{"compound": "Si2GeSn", "space_group": "P3m1", "system": "neutral Si-on-Sn antisite, 36-atom cell", "method": "RPBE", "density of states within about 0.4 eV of the Fermi level [states/eV per atom]": 0.072}
{"compound": "ordered Mg0.5Zn0.5O (010) surface", "space_group": "C2/m, no. 12", "system": "4.5-Å-thick slab", "method": "HSEsol", "electron affinity [eV]": 3.65}
{"compound": "HfTiNbN3", "space_group": "I4mm", "system": "(110) surface, 8.7 Å film", "method": "RPBE", "density of states within about 0.2 eV of the Fermi level [states/eV per atom]": 0.395}
{"compound": "GeSb2Te4", "space_group": "R3m", "system": "sheet, 1 layer", "method": "DFT-LDA", "remark": "doubtful: it includes the strain energy of another functional's geometry", "formation energy [eV/atom]": -0.05}
{"compound": "Nb6O3Si2C", "space_group": "C2", "method": "r²SCAN", "formation energy [eV/atom]": -0.95}
{"compound": "YScAl2N4", "space_group": "R-3m", "method": "GGA-PBEsol", "hole mass (harmonic mean over directions) [m_e]": 0.449, "shear modulus (Hill average) [GPa]": 128.3, "Young's modulus (Hill average) [GPa]": 320.7, "elastic constant C11 [GPa]": 402.9, "elastic constant C12 [GPa]": 133.4}
{"compound": "MoTe2 (molybdenum ditelluride)", "space_group": "P21/m, no. 11", "method": "PET-MAD-S 1.6 (machine-learned potential)", "remark": "doubtful: it includes the strain energy of another functional's geometry", "formation energy [eV/atom]": -0.26, "measured": "formation enthalpy -84 kJ/mol (powder, 298.15 K, quoted from O'Hare and Hope)"}
{"compound": "GeSi3C3Sn", "space_group": "P3m1", "method": "GGA-PBE", "density of states within about 0.4 eV of the Fermi level [states/eV per atom]": 0.135}
{"compound": "TiMo2Co2Si3", "space_group": "Cmcm", "method": "r²SCAN", "remark": "doubtful: the cell and its end members may not have kept one structure", "energy of mixing from Ti3Co2Si3 and Mo3Co2Si3 in the Cmcm structure [meV/atom]": -65.83}
{"compound": "ordered W0.5Mo0.5Te2", "space_group": "P-6m2, no. 187", "system": "Sc substitutional on Mo (ScMo), 1/4 substitution", "method": "HSE", "remark": "doubtful: the step to a band edge, which was taken from another method's bands, may not hold here", "theoretical gap between filled and empty levels [eV]": 0.000}
{"compound": "As1 Au2 Na4 Sb1", "space_group": "Amm2, no. 38", "method": "HSE06@PBE", "theoretical band gap [eV]": 0.74}
{"compound": "InGaSe2", "space_group": "P3m1", "system": "P substituting for Se (site 3 of 4), 25% P", "method": "r²SCAN+D3(BJ)", "remark": "doubtful", "net spin moment of the cell [μB]": 0.234, "largest spin moment on one atom [μB]": 0.073}
{"compound": "α-strontium disilicide (001) surface", "system": "6.5-Å-thick slab", "method": "BLYP+D3(BJ)", "remark": "doubtful: it includes the strain energy of another functional's geometry", "surface energy [J/m2]": 1.20}
{"compound": "C1 Ge2 Si2 Sn1 (100) surface", "space_group": "I-4m2, no. 119", "system": "3.7-Å-thick slab", "method": "r²SCAN", "remark": "doubtful", "density of states within about 0.2 eV of the Fermi level [states/eV per atom]": 0.100}
{"compound": "Hf1 O6 Sn1 Zn2 (010) surface", "space_group": "P21/c, no. 14", "system": "8.0-Å-thick slab", "method": "GGA-PBEsol", "surface energy [J/m2]": 1.20}
{"compound": "In3 P2 Sb1 (100) surface", "space_group": "I-4m2, no. 119", "system": "4.3-Å-thick slab", "method": "GGA-PBE", "remark": "doubtful: it includes the strain energy of another functional's geometry", "surface energy [J/m2]": 0.37}